First-principles data

Within GW (G0W0 from r²SCAN), rhombohedral CdPb2SnTe4 [#160] (ordered R3m structure with 20% unlike-atom pairs) is found to have a computed bandgap energy of 0.37 eV.
Within PET-OMAD-S (machine-learned potential), hexagonal Cu2Ge3 [#194] is found to have a wavenumber of the lowest-lying optical phonon at the Brillouin zone centre (negative if imaginary) of 44.52 cm⁻¹.
orthorhombic TaTi [#59] (cell parameters taken from TiMo) was studied in PET-OMat-S (machine-learned potential), where its bulk modulus K equals 180 GPa.
cubic BiNa2Rb [#225] was studied in MACE-MPA-0 (machine-learned potential), where its bulk modulus K equals 13 GPa.
tetragonal AsTeU [#129] ((001)-plane biaxial strain: +1.5%) was studied in MS0, where its N(E) within ~0.2 eV of EF equals 1.069 states/eV per atom, its spin polarisation near the Fermi level equals 83.46 %, its max. atomic spin moment ms equals 2.374 μ_B, its strain energy equals 3.969 meV/atom and its average in-plane stress (σxx + σyy)/2 (tensile > 0) equals 1.620 GPa. As measured, unstrained AsTeU (UGeTe type, I4/mmm) has an ordered moment of 1.6 μB (for U).
BeTe [F-43m] (+2.4% uniaxial strain along [110]) was studied in PET-MAD-S 1.6 (machine-learned potential), where its strain energy equals 3.845 meV/atom and its uniaxial stress σ (positive in tension) equals 2.218 GPa.
Within PET-OMat-S (machine-learned potential), Cr3Co [Pm-3n] (remark: without LO-TO splitting) is found to have an ω_max(Γ) of 277 cm⁻¹.
Within r2SCAN, rhombohedral CaI3In [#160] (remark: doubtful) is found to have an electron band mass of 0.61 m₀.
Within HSE06+D3, trigonal PtS3Se3Sn2 [#156] is found to have a computed bandgap energy of 1.00 eV.
Within PBEsol, Y4NO3 [Pm-3m] (remark: without LO-TO splitting) is found to have an ω_max(Γ) of 424 cm⁻¹.
Within LDA, rock-salt BaS [Fm-3m] (+2.4% biaxial strain in the (111) plane) is found to have a computed minimum direct band gap of 1.958 eV. Experimentally, unstrained BaS (NaCl type, Fm-3m) has a smallest direct gap of 3.94 eV (single crystal, 2 K, direct gap at X point).
tetragonal BiIn2Ni5 [#139] was studied in TASK, where its N(E) within ~0.2 eV of EF equals 0.631 states/eV per atom.
Within PBEsol, monoclinic BrCsO3U [#11] (+3% axial strain along [010] at fixed cross-section) is found to have a wavenumber of the lowest-lying optical phonon at the Brillouin zone centre (negative if imaginary) of 25.58 cm⁻¹, an average high-frequency dielectric constant of 3.725 and a direction-averaged n(0) of 1.930.
cubic Ru3V [#221] was studied in LDA, where its computed bandgap energy equals 0.00 eV.
rhombohedral As2BaCu4 [#166] ((0001)-plane biaxial strain: -0.8%) was studied in PBEsol, where its computed bandgap energy equals 0.00 eV.
rhombohedral Ga2O6PtSr [#148] was studied in PBEsol, where its formation energy equals -1.84 eV atom⁻¹.
YCu4Al2 [I4/mmm] (-3.6% biaxial strain in the (001) plane, other dimensions held) was studied in r2SCAN, where its N(E) within ~0.2 eV of EF equals 0.349 states/eV per atom, its strain energy equals 42.38 meV/atom and its average in-plane stress (σxx + σyy)/2 (tensile > 0) equals -13.73 GPa.
tetragonal GeLa2Ni4Sb3 [#115] was studied in HSE06 (remark: doubtful: it includes the strain energy of another functional's geometry), where its formation energy equals -0.83 eV atom⁻¹.
Within PBEsol, tetragonal Be4MgTe5 [#119] (remark: doubtful) is found to have an electron band mass of 0.36 m₀.
monoclinic C2I4O2Pt2 [#15] ((010)-plane biaxial strain: -0.8%) was studied in rev-vdW-DF2 (remark: doubtful), where its direction-averaged hole mass mh (harmonic mean) equals 1.946 m₀.
Au5Zn [P-62m] (-1.5% uniaxial strain along [0001], other dimensions held) was studied in r2SCAN, where its N(E) within ~0.2 eV of EF equals 0.259 states/eV per atom and its uniaxial stress σ (positive in tension) equals -2.752 GPa.
Within GFN1-xTB (tight binding), rhombohedral C2N2NbTi3 [#160] is found to have a cell volume per atom of 9.0 Å³ per atom.
orthorhombic O2Zr [#29] ((010)-plane biaxial strain: +3%) was studied in r²SCANh, where its computed minimum direct band gap equals 5.454 eV. When unstrained O2Zr (monoclinic, P21/c) is measured, the smallest direct gap is 5.3 eV (electron energy loss spectroscopy).
Within vdW-DF2, tetragonal Al2BaS4 [#97] is found to have a polycrystalline shear modulus in the Voigt-Reuss-Hill approximation of 19.37 GPa, a modulus of elasticity (Hill average) of 48.68 GPa, a C11 of 53.40 GPa, a C12 of 19.31 GPa and a C13 of 16.47 GPa.